At the hybrid DFT (HSE06) level, a (11-20)-oriented Ga5PAs4 surface in R3m (film thickness 8.1 Å) shows a theoretical smallest direct gap of 2.012 eV. Measurements on GaP0.2As0.8 (alloy, F-43m) find a band gap of 1.67 eV (polycrystal, 1e+17 carriers per cm³, 300 K, direct, electroreflectance). According to DFT (r2SCAN), the (11-20) surface of MgCd2O3 in P3m1 (5.2 Å film) has a theoretical smallest direct gap of 1.645 eV. According to DFT (r2SCAN), a sheet of BiSbSeTe2 in Pm (1 layer) has a theoretical smallest direct gap of 1.129 eV. According to PET-MAD-S 1.6 (machine-learned potential), a (0001)-oriented rhombohedral antimony surface (film thickness 18.4 Å) has a surface energy of 0.18 J/m². According to PET-OMAD-S (machine-learned potential), the (110) surface of HfTiO4 in I41/amd (9.5 Å film) has a surface energy of 0.98 J/m². According to PET-MAD-S 1.6 (machine-learned potential), a neutral N vacancy (next to 1 Al and 3 Ga) in GaAlNAs in P3m1 (32-atom cell, from the pure elements) has a formation energy of 3.05 eV. At the DFT (PBEsol) level, substitutional B on the Zn site (site 3 of 3) in CoZn3O4 in Pm (site fraction 1/12) shows a substitution energy of -0.84 eV. At the DFT (r2SCAN) level, a (110)-oriented B2 nickel monoaluminide surface (film thickness 6.1 Å) shows a work function of 4.83 eV. As measured, it has a work function of 4.81 eV (CsCl structure (B2), (110) face, photoemission low-energy cutoff). According to PW91, a film with its surfaces parallel to the (100) planes of iron carbide (Fe3C) (t ≈ 8 Å, outermost Fe atoms replaced with Os) has a density of states within about 0.2 eV of the Fermi level of 1.230 states/eV per atom. At the DFT (PBE) level, a (100)-oriented W3Mo2 surface in C2/m (film thickness 6.5 Å) shows a density of states within about 0.2 eV of the Fermi level of 1.026 states/eV per atom. According to DFT (PBE), substitutional P on the Si site (next to 3 C) in CSi3 in R3m (site fraction 1/21) has a lattice constant c of 17.50 Å, a mean distance from the doped site to its 3 nearest neighbours of 2.070 Å and a change in volume per atom of 2.372 %. According to PBE0@PBE, substitutional As on the S site (site 3 of 4) in Zn3Al2S6 in R3 (site fraction 1/18) (remark: doubtful) has a theoretical widest gap near the Fermi level of 2.361 eV. According to DFT (PBEsol), a (110)-oriented B1 lithium hydride surface (film thickness 7.0 Å) has a surface energy of 0.82 J/m². At the DFT (PBE) level, TiPtSiGe in Pmc21 shows a lattice constant a of 3.322 Å, a lattice constant b of 6.560 Å, a lattice constant c of 5.985 Å, a density of 8.750 g/cm³, a mean distance to the nearest neighbour of 2.523 Å and a shortest distance between two atoms of 2.443 Å. At the DFT (PBE) level, ZrSnSi2O8 in Immm shows a mean distance from Zr to its 6 nearest neighbours of 2.077 Å. At the DFT (r2SCAN) level, a neutral Ga monovacancy (site 2 of 2) in InGa3As4 in Amm2 (supercell of 32 atoms) shows a mean outward shift of the defect site's first shell of neighbours of -0.149 Å and a largest shift of a host atom of 0.222 Å.